Computed values

DFT-PBEsol run on WSeTe, two-dimensional crystal, -1% in-plane biaxial strain finished: hole mass (harmonic mean over directions) = 0.567 m_e, energy relative to the unstrained cell = 3.098 meV/atom, mean in-plane stress, positive in tension = -1.427 N/m
DFT-PBEsol run on Ce2SnO6 in P-3m1 finished: elastic constant C33 = 246.9 GPa, elastic constant C44 = 101.6 GPa, Poisson's ratio (Hill average) = 0.338, longitudinal speed of sound in a polycrystal = 6.253 km/s, transverse speed of sound in a polycrystal = 3.090 km/s, elastic Debye temperature = 445.4 K
DFT (LDA) run on PbO in P4/nmm finished: volume = 18.8 Å³/atom [experiment: volume = 19.64 Å³/atom (2 K, diffraction)]
DFT-PBEsol run on ordered NiSi0.25Ge0.75 in Cm, -2.4% [100] uniaxial strain finished: lattice constant a = 11.28 Å, lattice constant b = 3.746 Å, lattice constant c = 4.899 Å, density = 7.856 g/cm³, mean distance to the nearest neighbour = 2.373 Å, shortest distance from Si to its first shell of neighbours = 2.327 Å
r2SCAN+D3(BJ) run on cubic strontium titanium oxide, ε = +3% along [001], all other strain components zero finished: lowest optical phonon at the zone centre (negative if imaginary) = -219.5 cm⁻¹
DFT-PBEsol run on willemite-II trisilicon tetranitride in I-43d, -2% [111] uniaxial strain finished: volume = 9.5 Å³/atom [experiment: unstrained Si3N4 (P63/m): volume = 10.40 Å³/atom (295 K, diffraction)]
DFT-PBEsol run on iron distannide in I4/mcm, without spin polarization finished: density of states within about 0.4 eV of the Fermi level = 1.160 states/eV per atom, energy relative to the ferromagnetic start = 182.7 meV per Fe atom
PBE+D3 run on HgGaSeTe in P-6m2 finished: volume = 31.7 Å³/atom
DFT-r2SCAN run on CsCl-type AuZn (remark: doubtful) finished: mean Fermi velocity = 15.89 10⁵ m/s
DFT-PBEsol run on iron diselenide in Pa-3 finished: calculated band gap = 0.00 eV [experiment: FeSe2 (Pnnm): band gap = 0.9 eV]
DFT-PBE run on Cu2GaAlO4 in P-3m1 finished: bulk modulus = 159 GPa
DFT (LDA) run on Al4HfZrC5 in R3m finished: formation energy = -0.44 eV/atom
HSEsol run on ordered InP0.2As0.8 in R3m finished: calculated smallest direct gap = 0.407 eV
DFT-PBEsol run on ordered TiTa0.5Nb0.5Co4 in R3m, +3% [11-20] uniaxial strain finished: density of states within about 0.4 eV of the Fermi level = 1.435 states/eV per atom, energy relative to the unstrained cell = 10.70 meV/atom, uniaxial stress, positive in tension = 9.542 GPa
DFT (LDA) run on AuBiAsBr in R3m, ε = +1.6% along [1-100], all other strain components zero finished: density of states within about 0.2 eV of the Fermi level = 0.109 states/eV per atom
DFT-PBE run on TaFe4Ni5Al2 in P4/mmm finished: formation energy = -0.28 eV/atom
DFT (LDA) run on SiGe5 in P21 finished: hole mass (harmonic mean over directions) = 0.336 m_e
optB88-vdW run on 2H-Si0.5Ge0.5 finished: formation energy = 0.05 eV/atom
DFT-r2SCAN run on rock-salt lead(II) selenide finished: bulk modulus = 52 GPa [experiment: bulk modulus = 54.1 GPa]
DFT (LDA) run on strontium disilicide in P-3m1 finished: density of states within about 0.2 eV of the Fermi level = 0.245 states/eV per atom, mean Fermi velocity = 6.171 10⁵ m/s, Drude plasma energy (mean over directions) = 3.626 eV, Drude plasma energy (in the basal plane) = 3.898 eV, Drude plasma energy (along c) = 3.009 eV, resistivity times mean free path, ρλ (mean over directions) = 27.51 10⁻¹⁶ Ω m²
GFN1-xTB (tight binding) run on ordered AlP0.5As0.5 in R3m, -1.5% isotropic strain within the (0001) plane finished: volume = 21.0 Å³/atom
revPBE run on Co2PI in P-6m2 finished: density of states within about 0.2 eV of the Fermi level = 0.820 states/eV per atom, mean Fermi velocity = 2.852 10⁵ m/s
SevenNet-0 (machine-learned potential) run on TiNbO4 in P21 finished: volume = 12.1 Å³/atom
SevenNet-l3i5 (machine-learned potential) run on Pd2PtNi5 in P4/mmm finished: volume = 12.8 Å³/atom